First-principles data

| Compound | Symmetry | System | Method | Remark | Result | measured |
|---|---|---|---|---|---|---|
| orthorhombic AlPd$_{3}$Ti | Cmcm | - | r²SCAN | - | density 8.82 g cm⁻³; formation energy ΔE$_{cp}$ relative to the most competing phases -3 meV per atom; cohesive energy E$_{c}$ 4.88 eV atom⁻¹; DOS at the Fermi level 0.54 per eV per atom | - |
| trigonal H$_{6}$MgSr$_{2}$ | P$\bar{3}$m1 | - | HSE06 | - | calculated E$_{g}$ (direct) 4.15 eV; calculated fundamental gap including spin–orbit effects 3.72 eV | - |
| triclinic Ca$_{16}$O$_{48}$PSn$_{15}$ | P$\bar{1}$ | - | r2SCANh | - | calculated energy gap 0.00 eV | - |
| Ni3Pt7 | C2/m | (11-2) surface | RPBE | - | ΔE$_{ads}$ of undissociated N$_{2}$ at the RPBE level -0.08 eV | - |
| orthorhombic Ag$_{5}$Mg$_{2}$Sn(201) slab | Pbam | - | r²SCAN | - | work function Φ 4.30 eV | - |
| Ba5Ga4Se10 | Fmm2 | - | r²SCAN | - | V/N 29.0 Å^3/atom | - |
| tetragonal Cd$_{3}$Te$_{4}$Zn | I$\bar{4}$2m | - | HSE06+D3 | - | V/N 31.9 Å^3/atom | - |
| monoclinic AsIn$_{3}$S$_{3}$ | Cm | - | r2SCAN+rVV10 | - | density 4.47 g cm⁻³; formation energy ΔE$_{cp}$ relative to the most competing phases 73 meV per atom; cohesive energy E$_{c}$ 3.47 eV atom⁻¹ | - |
| rhombohedral Ag$_{4}$Cu$_{3}$ | R$\bar{3}$m | - | r²SCAN | - | density 9.85 g cm⁻³; formation energy ΔE$_{cp}$ relative to the most competing phases 99 meV per atom; DOS at the Fermi level 0.27 per eV per atom | - |
| tetragonal GeHf$_{3}$ | P4$_{2}$/n | H$_\text{i}$ | PBEsol | - | E$_{bind}$ (single H interstitial) 1.00 eV; ΔV$_{rel}$(H_i) 1.3 Å³; net cell magnetic moment change ΔM for one added H atom 0.00 μ_B | - |
| HgZn15Ge16O48 | R3 | - | r2SCANh | - | calculated energy gap 3.82 eV | - |
| Al5C3N | P63mc | - | r²SCAN | - | enthalpy of formation -0.48 eV atom⁻¹ | - |
| tetragonal LiMnO$_{4}$Ti | P4$_{3}$22 | - | r2SCAN+U | - | calculated energy gap 1.78 eV | - |
| CuHg2AlTe4 | Pmn21 | neutral Cu vacancy | r2SCAN+rVV10 | - | total magnetic moment difference (cell with one vacancy minus perfect cell) 0.00 μ_B | - |
| orthorhombic O$_{3}$SrZn$_{2}$ | Cmc2$_{1}$ | - | HSE06 | - | calculated energy gap 3.30 eV | - |
| hexagonal Fe$_{3}$SiZr$_{2}$(20$\bar{2}$1) slab | P6$_{3}$/mmc | - | r²SCAN | - | surface energy per unit area 2.38 J/m^2 | - |
| Lu7CoW8O32 | C2 | - | r2SCAN+U | - | density 9.60 g cm⁻³; formation energy ΔE$_{cp}$ relative to the most competing phases 25 meV per atom | - |
| tetragonal Cu$_{8}$Ga(110) slab | I4/mmm | - | r2SCAN+rVV10 | - | surface energy per unit area 1.87 J/m^2 | - |
| orthorhombic Ag$_{3}$LiO$_{2}$ | Ibam | - | an optimally tuned hybrid (PBE-based, with a spin-orbit correction) | - | calculated band gap indirectness (E$_{dir}$ − E$_{g}$) from the optimally tuned hybrid 0.00 eV | - |
| triclinic GaLiMo$_{2}$O$_{8}$ | P$\bar{1}$ | - | r2SCAN+rVV10 | - | V/N 12.7 Å^3/atom | volume = 12.93 Å³/atom (293 K, diffraction) |
| ZrRh3B | Pm-3m | (310) surface | r²SCAN | - | surface energy per unit area 2.30 J/m^2 | - |
| monoclinic CuGe$_{2}$Sb$_{3}$ | Cc | - | r²SCAN | - | enthalpy of formation 0.07 eV atom⁻¹ | - |
| rhombohedral AsBi$_{3}$Te$_{6}$(0001) slab | R3m | - | r2SCAN+rVV10 | from the mean of two unlike faces | EA (semi-local DFT) 4.39 eV; semilocal ionization energy 4.70 eV | - |
| rhombohedral B$_{2}$CaGeO$_{6}$ | R$\bar{3}$ | - | DD-r2SCANH with spin-orbit coupling | - | calculated energy gap 8.69 eV | - |
| rhombohedral Hf$_{3}$O(11$\bar{2}$3) slab | R$\bar{3}$c | - | r²SCAN | on (11−23), next to Hf | r2SCAN N$_{2}$* dissociation barrier 0.34 eV; r2SCAN energy of N$_{2}$ fragments coadsorbed on neighboring sites -7.92 eV; r²SCAN transition state energy for dissociative chemisorption of N$_{2}$ -3.613 eV | - |
| MgSe$_{4}$Y$_{2}$ spinel | - | - | the study of doping limits (r2SCAN+rVV10, against HSE06's band edges) | - | VBM-referenced Fermi energy at the hole-doping limit 0.48 eV; n-type doping limit (E$_{CBM}$ − E$_{F}$) -0.643 eV | - |
| Ni4GeB | P21/m | - | r²SCAN | - | G 53 GPa; Young's modulus of elasticity 146 GPa | - |
| MnAlSiO5 | Pnnm | - | r2SCAN+U | - | highest magnetic moment on any atom 3.26 μ_B; net magnetization 0.00 T; magnetic energy difference ΔE = E$_{other}$ − E$_{FM}$ (lowest-energy other order) -53 meV per magnetic atom | - |
| tetragonal Al$_{4}$InNi$_{5}$(001) slab | P4/mmm | treated as non-magnetic | r²SCAN | - | surface energy per unit area 1.46 J/m^2 | - |
| tetragonal Pt$_{6}$SmZr | P4/mmm | - | r²SCAN | - | V/N 17.0 Å^3/atom | - |
| hexagonal CFMgO$_{3}$Rb | P$\bar{6}$2m | - | r²SCAN | - | bulk modulus 71 GPa | - |
| tetragonal Ni$_{9}$Sb$_{2}$Ta | P4/mmm | - | PBEsol | - | bulk modulus 205 GPa | - |